Simulation summary

Hf2 Sb1 Ti1 (P4/mmm, no. 123) was studied in TPSS, where its volume equals 20 Å³ per atom.
As3 Be1 Cd1 Sb1 Sn2 (Cm, no. 8) was studied in DFT-r2SCAN, where its volume equals 27 Å³ per atom.
Within rVV10, Cu4 Mg1 Y1 (F4̄3m, no. 216) is found to have a volume of 16 Å³ per atom.
Within DFT-r2SCAN, CaZn3Bi2N6 (P1) is found to have a volume of 15 Å³ per atom.
Hg4S3Te (Pmn21) was studied in DFT-HSE06, where its volume equals 28 Å³ per atom.
Ca1 Li2 (Fd3̄m, no. 227) was studied in DFT-r2SCAN, where its volume equals 28 Å³ per atom. Measurements on it find a volume of 28.94 Å³/atom (diffraction).
Within DFT-PBEsol, Cd3 Mg2 S4 Se1 (Imm2, no. 44) (-0.75% (001) biaxial strain) is found to have a volume of 24 Å³ per atom.
Within DFT (LDA), H2 I4 K1 Rb1 (I422, no. 97) is found to have a volume of 32 Å³ per atom.